With DFT-LDA, we obtain for La2MgZnN [P4/mmm] (at 3 GPa) a lowest q = 0 optical phonon frequency ν_opt (minus sign if imaginary) of 46.47 cm⁻¹.
Calculations on tetragonal ordered In0.25Ga0.75As [#121] (at 6 GPa) with DFT (r2SCAN) yield a lowest q = 0 optical phonon frequency ν_opt (minus sign if imaginary) of 62.99 cm⁻¹.
With SevenNet-0 (machine-learned potential), we obtain for rhombohedral MgBi2HfO6 [#146] a lowest q = 0 optical phonon frequency ν_opt (minus sign if imaginary) of 71.94 cm⁻¹.
With DFT (PBEsol), we obtain for Ti2NbAl3 [Cmmm] a lowest q = 0 optical phonon frequency ν_opt (minus sign if imaginary) of 215.3 cm⁻¹, an electron-phonon mass enhancement parameter λ of 0.475 and an electronic MFP λ_e (T = 300 K) of 5.577 nm.
With SevenNet-l3i5 (machine-learned potential), we obtain for tetragonal Zr2CuSn [#123] (on the lattice of Ti2CuSn) a lowest q = 0 optical phonon frequency ν_opt (minus sign if imaginary) of 135.6 cm⁻¹.
With HSEsol, we obtain for tetragonal LaAu2Pb2 [#139] a lowest q = 0 optical phonon frequency ν_opt (minus sign if imaginary) of -45.66 cm⁻¹.
With DFT (r2SCAN), we obtain for tetragonal Hf5Co [#123] a lowest q = 0 optical phonon frequency ν_opt (minus sign if imaginary) of 48.16 cm⁻¹.
With hybrid DFT (HSE06), we obtain for ZrZnIn2 [P4/mmm] (at 1.5 GPa) a lowest q = 0 optical phonon frequency ν_opt (minus sign if imaginary) of 111.4 cm⁻¹.
With DFT (r2SCAN), we obtain for MnB [Cmcm] a lowest q = 0 optical phonon frequency ν_opt (minus sign if imaginary) of 233.7 cm⁻¹.
With DFT (PBEsol), we obtain for rhombohedral Na2SrPbCl6 [#146] a lowest q = 0 optical phonon frequency ν_opt (minus sign if imaginary) of 60.26 cm⁻¹, an average high-frequency dielectric constant of 3.062, a mean long-wavelength refractive index of 1.750 and a double refraction (n_e − n_o) of -0.012.
Calculations on Ti3S3Se2Te [R3] (+1.2% uniaxial strain along [0001]) with rVV10 yield a lowest q = 0 optical phonon frequency ν_opt (minus sign if imaginary) of 93.69 cm⁻¹.
With hybrid DFT (HSE06), we obtain for Ga2S2Te [Cc] (+1.5% uniaxial strain along [100]) a lowest q = 0 optical phonon frequency ν_opt (minus sign if imaginary) of 55.28 cm⁻¹.
Calculations on trigonal Hf3V3C2N4 [#156] with DFT (PBEsol) yield a lowest q = 0 optical phonon frequency ν_opt (minus sign if imaginary) of 74.84 cm⁻¹.
Calculations on Hg2Zn2Se3Te [Cm] (-1.2% biaxial strain in the (001) plane) with PET-MAD-S 1.6 (machine-learned potential) yield a lowest q = 0 optical phonon frequency ν_opt (minus sign if imaginary) of 19.44 cm⁻¹.
With DFT (PBEsol), we obtain for orthorhombic InGa6As5Sb2 [#44] (at 4.5 GPa) a lowest q = 0 optical phonon frequency ν_opt (minus sign if imaginary) of 17.93 cm⁻¹.
With hybrid DFT (HSE06), we obtain for tetragonal Cr4Mg [#87] a lowest q = 0 optical phonon frequency ν_opt (minus sign if imaginary) of 157.1 cm⁻¹.
Calculations on monoclinic GeBiTe2Se [#5] (+1% biaxial strain in the (001) plane) with HSE06+D3(BJ) yield a lowest q = 0 optical phonon frequency ν_opt (minus sign if imaginary) of 21.51 cm⁻¹.
With DFT (r2SCAN), we obtain for trigonal Ge3SeTe2 [#156] (+2.4% biaxial strain in the (0001) plane, other dimensions held) a lowest q = 0 optical phonon frequency ν_opt (minus sign if imaginary) of 41.61 cm⁻¹.
Calculations on rhombohedral ordered ZnSe0.5Te0.5 [#160] (+1% biaxial strain in the (0001) plane) with DFT (PBEsol) yield a lowest q = 0 optical phonon frequency ν_opt (minus sign if imaginary) of 45.46 cm⁻¹.
Calculations on tetragonal KAgC2 [#123] with MACE-MPA-0 (machine-learned potential) yield a lowest q = 0 optical phonon frequency ν_opt (minus sign if imaginary) of 91.21 cm⁻¹.
With MACE-MPA-0 (machine-learned potential), we obtain for cubic TaNb6Au [#200] a lowest q = 0 optical phonon frequency ν_opt (minus sign if imaginary) of 74.89 cm⁻¹.
Calculations on H4PbNCl3 [R3] (+2.25% shear strain between [1-100] and [0001]) with DFT (PBEsol) yield a lowest q = 0 optical phonon frequency ν_opt (minus sign if imaginary) of 59.41 cm⁻¹, an average high-frequency dielectric constant of 3.640 and a mean long-wavelength refractive index of 1.908.
With DFT (r2SCAN), we obtain for trigonal CsRbLiRhBr6 [#156] (+3% biaxial strain in the (11-20) plane, other dimensions held) a lowest q = 0 optical phonon frequency ν_opt (minus sign if imaginary) of 30.41 cm⁻¹, an average high-frequency dielectric constant of 3.243 and a mean long-wavelength refractive index of 1.801.
With DFT (PBEsol), we obtain for rhombohedral BaTiO3 [R3m] (-2.4% uniaxial strain along [1-100]) a lowest q = 0 optical phonon frequency ν_opt (minus sign if imaginary) of 154.7 cm⁻¹, a mean κ_lat (T = 300 K) of 6.842 W/m-K, a phonon thermal conductivity perpendicular to the c-axis at 300 K of 7.221 W/m-K and an average lattice thermal conductivity of the isotopically pure crystal at 300 K of 6.873 W/m-K. Experimentally, unstrained BaTiO3 (P4mm) has a thermal conductivity of 0.048 W/(cm K) (polycrystal, 300 K) and a thermal conductivity of 5.5 W/(m K) (in the basal plane, 300 K, steady state).